Within r2SCAN meta-GGA, rock-salt hafnium monoboride in Fm-3m, No. 225 is found to have a cell volume per atom of 14.0 Å3/atom. Within MACE-MPA-0 (machine-learned potential), tetragonal WSi2 in I4/mmm is found to have a cell volume per atom of 13.5 Å3/atom. When it is measured, the volume is 13.48 Å³/atom (diffraction). V10BC9 in P3m1 was studied in GGA-PBE, where its lattice parameter a equals 3.436 angstrom and its c equals 20.38 angstrom. trigonal VMo2CrN4 in P-3m1, No. 164 was studied in DFT-LDA, where its density of states N(E) averaged over approximately E_F ± 0.2 eV equals 0.499 states/eV per atom.